DFT results

Task: estimate the revPBE result for Zr4V4W3Re in C2/m (remark: doubtful: it includes the strain energy of another functional's geometry).
Answer: formation energy -0.17 eV per atom

Task: estimate the PBE result for monoclinic NaOH in P21/m (+0.8% uniaxial strain along [001]).
Answer: volume 11.3 Å³ per atom
As measured, unstrained NaOH (P21/m) has a volume of 10.98 Å³/atom (diffraction).